First-principles data

CsCl-type IrAl, (001) plane strained biaxially by -1%
functional: DFT (r2SCAN)
volume: 13.3 Å³ per atom

hafnium niobium carbide Hf₃NbC₄ in Pm3̄m, #221
functional: DFT (LDA)
formation energy: -0.94 eV per atom

intermetallic LaIn in Pm3̄m, #221, lattice fixed to that of YIn
functional: WC
density of states within about 0.2 eV of the Fermi level: 0.731 states/eV per atom
mean Fermi velocity: 3.085 10⁵ m/s

Na₂HF in P4/mmm, #123
functional: DFT-PBE
shear modulus (Hill average): 23.61 GPa
Young's modulus (Hill average): 57.21 GPa
highest zone-centre vibration of the computed cell: 817.0 cm⁻¹
Poisson's ratio (Hill average): 0.211
longitudinal speed of sound in a polycrystal: 5.650 km/s
transverse speed of sound in a polycrystal: 3.418 km/s

TiSiC₂ in R3m, #160, +1.5% (0001) biaxial strain, out-of-plane dimension fixed
functional: HSEsol
theoretical smallest direct gap: 2.238 eV

Zn2SSe in P-4m2, -2% biaxial strain in the (001) plane
functional: DFT-PBEsol
lattice constant a: 3.805 Å
lattice constant c: 5.621 Å
density: 4.933 g/cm³
mean distance to the nearest neighbour: 2.344 Å
shortest distance from S to its first shell of neighbours: 2.322 Å
longest distance from S to its first shell of neighbours: 2.322 Å

CsCl-type ScAl
functional: DFT (r2SCAN)
electron-phonon coupling constant λ: 0.181
electrons' mean free path at 300 K: 13.57 nm

cubic SrF2 in Fm-3m, -3.6% biaxial strain in the (001) plane, other dimensions held
functional: HSE06@PBE
theoretical smallest direct gap: 9.531 eV

Ba₂CuO₂Cl in R3̄m, #166, uniaxially strained by +1.5% along [0001], zero transverse strain
functional: DFT-PBEsol
energy relative to the unstrained cell: 0.890 meV/atom
uniaxial stress, positive in tension: 0.984 GPa

NaI in Fm-3m
functional: DFT-PBEsol
remark: without LO-TO splitting
highest zone-center phonon frequency: 121 cm⁻¹
experiment: NaI (Fm-3m): highest zone-centre phonon 115 cm⁻¹ (film, far-infrared transmission)

silicon (Si), under 3 GPa
functional: spline MEAM (force field)
volume: 19.4 Å³ per atom
experiment: Si (Fd-3m) at ambient pressure: volume 20.02 Å³/atom (300 K, diffraction)

hafnium zirconium niobium nitride HfZrNb₂N₄ in I4̄m2, #119
functional: PET-MAD-S 1.6 (machine-learned potential)
lowest optical phonon at the zone centre (negative if imaginary): -152.5 cm⁻¹